Computed values

- ZrFe$_{2}$B$_{4}$ (space group Immm, #71): r²SCAN electronic DOS in a window of about ±0.2 eV centered on the Fermi energy 0.587 states/eV per atom, near-E$_{F}$ spin polarization -61.21 %, maximum local spin moment 1.670 Bohr magnetons
- scheelite-type KTcO$_{4}$, +0.8% biaxial strain in the (001) plane: HSE06 calculated E$_{g}$ 4.8 eV
- Hg$_{3}$Zn$_{3}$Se$_{4}$Te$_{2}$ (space group Cm, #8), -1.6% biaxial strain in the (100) plane: Stillinger-Weber (force field) energy relative to the unstrained structure 3.849 meV atom⁻¹, avg. in-plane stress (+ = tension) -1.441 GPa
- Au$_{2}$ZnSiS$_{4}$ (space group Pc, #7): SCAN calculated direct band gap 2.419 eV
- Ba$_{4}$Pt (space group Pm$\bar{3}$m, #221): MS-B86bl ΔH$_{f}$ -0.3 eV atom⁻¹
- Mn$_{4}$Co$_{2}$PbSi (space group P$\bar{4}$m2, #115): LDA (remark: doubtful) electronic DOS in a window of about ±0.2 eV centered on the Fermi energy 0.812 states/eV per atom, near-E$_{F}$ spin polarization 40.43 %, maximum local spin moment 2.730 Bohr magnetons
- ZnSnS (space group P3m1, #156), on the lattice of HgSnS: HSEsol calculated E$_{g}$ 0.0 eV
- Nb$_{2}$MoTe$_{6}$ (space group C2/m, #12): rev-vdW-DF2 mean atomic volume 26 Å³/atom
- CsCr$_{5}$Se$_{8}$ (space group C2/m, #12), at 1.5 GPa: r²SCAN lattice parameter along the a axis 18.86 Å, b lattice parameter 3.668 Å, length of lattice vector c 9.112 Å, crystallographic density D$_{x}$ 5.573 g/cm3, mean NN distance 2.573 Å, shortest Cr nearest-neighbour distance 2.471 Å
- InGa$_{3}$PSb$_{3}$ (space group Amm2, #38), -1.5% biaxial strain in the (100) plane: TASK strong optical absorption onset E$_{onset}$ at 10 μm⁻¹ 2.110 eV, optical reflectivity at a wavelength of 589 nm 35.87 %, refractive index n (λ = 589 nm) 3.929, refractive index n (λ = 193 nm) 1.368, extinction coefficient at 193 nm 2.602
- C$_{4}$H$_{6}$ (space group C2/m, #12): HSE06+D3(BJ) electron effective mass m* 0.66 m0
- Ga$_{4}$Al$_{2}$N$_{5}$P (space group Cm, #8), at 4 GPa: PBEsol calculated E$_{g}$ 0.0 eV
- TaRu (space group Cmcm, #63): OFR2 calculated E$_{g}$ 0.0 eV
- TiMo$_{2}$Al$_{2}$ (space group P4/mbm, #127): PBEsol K$_{0}$ 177 GPa
- InAsO$_{4}$ (space group C222$_{1}$, #20): PBEsol (remark: doubtful: it relaxed to a cell whose proportions differ from the given one's by over 8%) K$_{0}$ 18 GPa
- In$_{4}$SnSe$_{4}$ (space group Pa$\bar{3}$, #205): HSEsol calculated direct band gap 1.519 eV, m$_{h}$* (harmonic average over directions) 0.355 m0; vs experiment: band gap = 1.6 eV (powder, diffuse reflectance UV-visible spectroscopy)
- ScNbO4 (space group Cmmm): HLE16 calculated direct band gap 2.268 eV; vs experiment: ScNbO4 (P2/c): optical gap = 4.8 eV (from a fit with excitons, not a Tauc plot, at room temperature, by diffuse reflectance, on a powder)
- Cd2HfZrN4 (space group P2/m), on the lattice of Mg2HfZrN4: HSE06 K$_{0}$ 316 GPa
- ScZr2NbC4 (space group Imma): PET-OMAD-S (machine-learned potential) transverse wave speed c$_{T}$ in a polycrystalline solid 4.884 km s⁻¹, Debye temperature (elastic) 700.9 K
- Nb$_{2}$NiPt (space group Pmm2, #25), at 2 GPa: HSE06 electronic DOS in a window of about ±0.2 eV centered on the Fermi energy 0.724 states/eV per atom, mean magnitude of the group velocity on the Fermi surface 4.079 10⁵ m/s
- LiCd$_{2}$AlTe$_{4}$ (space group I$\bar{4}$2m, #121): PBEsol crystallographic density D$_{x}$ 5.014 g/cm3, mean NN distance 2.687 Å, lattice parameter along the a axis 6.428 Å, length of lattice vector c 12.33 Å, average of the 4 shortest interatomic distances from the Li site 2.744 Å
- Rb2CdGeTe4 (space group I-42m), on the lattice of Cs2CdGeTe4: PBEsol m$_{h}$* (harmonic average over directions) 0.751 m0
- Cr2Ru (space group P-3m1): PBEsol (remark: doubtful) transverse wave speed c$_{T}$ in a polycrystalline solid 3.127 km s⁻¹, Debye temperature (elastic) 453.7 K
- NbSn$_{2}$PtTe$_{8}$ (space group P3m1, #156): HSE06 calculated E$_{g}$ 0.0 eV
- TiNi (space group R$\bar{3}$m, #166): PBEsol (remark: doubtful: it relaxed to a cell whose proportions differ from the given one's by over 8%) ΔH$_{f}$ -0.1 eV atom⁻¹; vs experiment: TiNi (phase not stated): formation enthalpy = -67 kJ/mol (298 K)
- Pb6Sn4Se4TeS5 (space group Pm): TASK m$_{h}$* (harmonic average over directions) 0.307 m0
- GaNbO$_{4}$ (space group P1, #1), P1 order with 65% unlike pairs: r²SCAN (remark: doubtful) electron effective mass m* 3.14 m0
- Au$_{5}$Zn$_{3}$ (space group P4/mmm, #123), +1% biaxial strain in the (001) plane: PET-MAD-S 1.6 (machine-learned potential) energy relative to the unstrained structure 0.526 meV atom⁻¹, avg. in-plane stress (+ = tension) 0.546 GPa
- MgCd3TeSe3 (space group R3m): PBEsol electron effective mass m* 0.09 m0
- Ga$_{4}$B$_{3}$As$_{7}$ (space group R3m, #160), -1% biaxial strain in the (0001) plane: PBEsol (remark: doubtful: the gap is so narrow that the bands may be inverted) electron effective mass m* 0.27 m0
- Fe$_{2}$InSi (space group P4/mmm, #123), spins ferromagnetic: r²SCAN (remark: doubtful: it relaxed to a cell whose proportions differ from the given one's by over 8%) net spin moment 0.9 μ_B/atom
- C4H5Cl3O3 (space group P-1), at 6 GPa: HSE06+D3 calculated E$_{g}$ 6.0 eV